First-principles data

formula & space group & system & experimental value & functional & remark & result \\
\hline
orthorhombic Zn$_{3}$Cd$_{2}$S$_{2}$Se$_{3}$ & Imm2 & - & - & r²SCAN & - & lattice parameter a 4.030 Å; length of lattice vector b 4.049 Å; unit-cell edge length c 28.99 Å \\
monoclinic YbH$_{2}$O$_{2}$Cl & P2$_{1}$/m & (010) surface, thickness t = 3.5 Å & - & HSE06 & doubtful & theoretical E$_{g}$ (direct) 0.281 eV \\
cubic AlZnAgSc & F-43m & - & - & PBEsol & - & lowest zone-center optical phonon frequency (negative if imaginary) 121.0 cm-1 \\
HfTi2VN4 & P4mm & Sn substituting for Ti (site 1 of 2), 1 in 8 & - & MACE-MPA-0 (machine-learned potential) & - & energy of substitution 6.17 eV \\
PbGe2Br6 & C2/m & sheet, 3 layers & - & LDA & - & theoretical E$_{g}$ (direct) 2.206 eV \\
trigonal Os$_{2}$SrO$_{6}$ & P-31m & (11-20) surface, thickness t = 10.6 Å & - & r²SCAN & doubtful: the cells may differ in a second way, such as a distortion that only some of them made, so their differences needn't come from the stated change & surface energy 0.71 J m-2 \\
cubic Sn$_{4}$Pt$_{4}$Mn$_{3}$Li & P-43m & - & - & r2SCAN+rVV10 & - & ΔE$_{f}$ -0.56 eV/atom \\
Sc2Ti2SiGe & Imma & - & - & PET-OMAD-S (machine-learned potential) & - & ΔE$_{f}$ -0.76 eV/atom \\
orthorhombic Zn$_{3}$Be$_{2}$SSe$_{4}$ & Imm2 & - & - & LDA & - & harmonic average of the effective mass of holes over crystal directions 0.346 m0 \\
monoclinic Mg$_{2}$Pb$_{3}$GeSn$_{2}$Se$_{8}$ & C2/m & - & - & PET-OMat-S (machine-learned potential) & - & ΔE$_{f}$ -0.60 eV/atom \\
Cd4ZnS5 & Imm2 & (100) surface, 8.1 Å film & - & HSEsol & - & theoretical E$_{g}$ 2.70 eV \\
MgNi4P2 & R-3m & (11-20) surface, 9.4 Å film & - & PET-OMat-S (machine-learned potential) & - & surface energy 1.31 J m-2 \\
orthorhombic ZnIr$_{6}$Ti$_{5}$ & Immm & (001) surface, thickness t = 18.5 Å & - & HSE06 & doubtful: it includes the strain energy of another functional's geometry & surface energy 2.69 J m-2 \\
monoclinic PtSn$_{2}$Hf$_{2}$Se$_{10}$ & Cm & freestanding sheet, 1-layer slab & - & r2SCAN+rVV10 & - & electron affinity (EA) 4.89 eV \\
orthorhombic Nb$_{3}$Sc$_{6}$LiNa$_{2}$N$_{12}$ & Fmm2 & - & - & PBEsol & - & volume 11.1 Å³/atom \\
orthorhombic ZnPdAgMg & Pmmm & - & - & PBEsol & - & volume 15.3 Å³/atom \\
tetragonal CaBa$_{3}$F$_{8}$ & I4/mmm & neutral Ba-site vacancy (V$_{Ba}$) (site 1 of 2), 24 atoms per supercell & - & r²SCAN & - & average outward relaxation of the first-neighbor shell around the defect 0.292 Å; maximum host-atom displacement Δr$_{max}$ 0.303 Å \\
Pd7Cu4Ga & P-3m1 & (10-10) surface, 3.7 Å film & - & PET-OMAD-S (machine-learned potential) & - & surface energy 1.80 J m-2 \\
monoclinic K$_{2}$HOBr & P2$_{1}$/m & (100) surface, thickness t = 19.0 Å & - & r²SCAN & - & surface energy 0.22 J m-2 \\
monoclinic Zn$_{2}$SSe & Pm & F atom occupying a S lattice site (F$_{S}$) (site 3 of 3), substitution level 1/6 & - & r2SCAN+D3(BJ) & - & theoretical largest E$_{g}$ near the Fermi energy 1.088 eV; theoretical E$_{LUMO}$ − E$_{HOMO}$ 0.000 eV \\
NaSr2Pb2B3N6 & Fmmm & - & - & HSE06 & - & volume 15.4 Å³/atom \\
monoclinic AuPd$_{2}$Pt & C2/m & (11-20) surface, thickness t = 6.9 Å & - & HSE06 & - & vacuum work function 4.93 eV \\
HfIrCoAl & F-43m & (110) surface, 8.7 Å film & - & HISS & - & electronic DOS in a window of about ±0.2 eV centered on the Fermi energy 0.251 states/eV per atom; spin polarisation of the electronic states near the Fermi level 53.47 %; highest spin moment of any atom 1.683 Bohr magnetons \\
orthorhombic ZrMn$_{2}$CSi & Cmcm & Ti atom occupying a Mn lattice site (Ti$_{Mn}$), substitution level 1/12 & - & PBEsol & - & electronic DOS in a window of about ±0.4 eV centered on the Fermi energy 0.696 states/eV per atom; spin polarisation of the electronic states near the Fermi level -2.21 %; total magnetic moment per cell 9.066 Bohr magnetons; highest spin moment of any atom 0.989 Bohr magnetons \\
cubic TlLi & Pm-3m & (110) surface, thickness t = 16.9 Å & - & mBEEF & - & electronic DOS in a window of about ±0.2 eV centered on the Fermi energy 0.330 states/eV per atom \\
L21 AlCo$_{2}$Ta & - & - & ordered moment 0.75 μB (for Co) & LDA & - & electronic DOS in a window of about ±0.4 eV centered on the Fermi energy 0.819 states/eV per atom; highest spin moment of any atom 0.633 Bohr magnetons \\
tetragonal Hf$_{3}$Ge$_{2}$ & P4/mbm & Re atom occupying a Ge lattice site (Re$_{Ge}$), substitution level 1/12 & - & HSE06 & - & electronic DOS in a window of about ±0.4 eV centered on the Fermi energy 0.463 states/eV per atom \\
tetragonal Sn$_{5}$AuP$_{4}$ & I4/mmm & (110) surface, thickness t = 11.1 Å & - & HSE06 & doubtful: it includes the strain energy of another functional's geometry & surface energy 0.38 J m-2 \\
LuMoO4Cl & P-1 & (001) surface, 13.0 Å film & - & mTASK & - & ionization potential 8.60 eV \\
KSrRhH6 & F-43m & - & - & rev-vdW-DF2 & - & theoretical E$_{g}$ 2.94 eV \\
oP10-chromium tetraboride & - & (001) surface, thickness t = 5.7 Å & - & PBEsol+DMFT & - & theoretical E$_{g}$ 0.00 eV \\
monoclinic Au$_{3}$Pt & C2/m & neutral H interstitial (H$_{i}$), 32 atoms per supercell & - & HSE06 & - & electronic DOS in a window of about ±0.4 eV centered on the Fermi energy 0.202 states/eV per atom \\